{"formula": "trigonal PtSbSe", "sg": "P3m1", "xc": "PBEsol", "remark": "without LO-TO splitting", "highest-frequency Γ mode without LO–TO splitting [1/cm]": 180}
{"formula": "tetragonal MnNiGa2", "sg": "P4/mmm", "case": "in the unit cell of MnPdGa2", "xc": "PBEsol", "nearest-neighbor distance averaged over all atoms [Å]": 2.602, "average nearest-neighbor distance at the 12-coordinate Ni site [Å]": 2.643}
{"formula": "hexagonal MgNi2Te3", "sg": "P6_322", "case": "(0001) biaxial strain, ε = -0.8%", "xc": "WC", "DOS near EF (about ±0.4 eV) [states/eV per atom]": 0.641}
{"formula": "trigonal CaB2O3F2", "sg": "P31m", "case": "in the unit cell of SrB2O3F2", "xc": "PBEsol", "hole conductivity effective mass (directional harmonic mean) [m_e]": 1.746, "C11 [GPa]": 189.6, "C12 [GPa]": 56.56, "C13 [GPa]": -10.58, "C33 [GPa]": 96.52}
{"formula": "monoclinic ZrPd3Ge4", "sg": "Pm", "xc": "optPBE-vdW", "calculated VBM–CBM gap [eV]": 0.0}
{"formula": "Pt2AuSn4", "sg": "R-3m", "xc": "PET-OMAD-S (machine-learned potential)", "formation energy per atom [eV per atom]": -0.4}
{"formula": "tetragonal Ca2Ag5Al2", "sg": "P4/mmm", "xc": "optPBE-vdW", "calculated VBM–CBM gap [eV]": 0.0}
{"formula": "rhombohedral HfTi2Cr2N5", "sg": "R-3m", "xc": "PBEsol", "remark": "not the ground state", "formation energy per atom [eV per atom]": -1.3}
{"formula": "cubic PbTiO3", "xc": "optB88-vdW", "calculated VBM–CBM gap [eV]": 1.6}
{"formula": "trigonal PbCdSe2", "sg": "P3m1", "xc": "r2SCAN", "volume per atom [A^3/atom]": 34}
{"formula": "triclinic Rb4In4As3P", "sg": "P1", "case": "in the unit cell of K4In4As3P", "xc": "HSE06", "calculated VBM–CBM gap [eV]": 1.0}
{"formula": "tetragonal In4GaP4As", "sg": "I-4m2", "xc": "MACE-MPA-0 (machine-learned potential)", "volume per atom [A^3/atom]": 26}
{"formula": "rhombohedral NaLiPb2Cl6", "sg": "R3", "case": "in the unit cell of NaLiSn2Cl6", "xc": "PBEsol", "CBM effective mass [m_e]": 1.34}
{"formula": "cubic LiBa4Bi3O12", "sg": "Im-3m", "case": "uniaxial strain ∥ [111]: -1%", "xc": "PBEsol", "strain-induced change in total energy [meV atom⁻¹]": 0.717, "σ (uniaxial, tension positive) [GPa]": -1.428}
{"formula": "stannite Cu2ZnSiS4", "case": "(110) biaxial strain, ε = +1.6%", "xc": "HSE06", "remark": "doubtful: the cell isn't fully relaxed", "calculated VBM–CBM gap [eV]": 2.4, "observed": "unstrained Cu2ZnSiS4 (orthorhombic, wurtzite-derived, Pmn21): band gap = 2.94 eV"}
{"formula": "hexagonal CdSe", "case": "uniaxial strain ∥ [1-100]: -2.4%", "xc": "PBEsol", "volume per atom [A^3/atom]": 28, "observed": "unstrained CdSe (P63mc): volume = 28.05 Å³/atom (diffraction)"}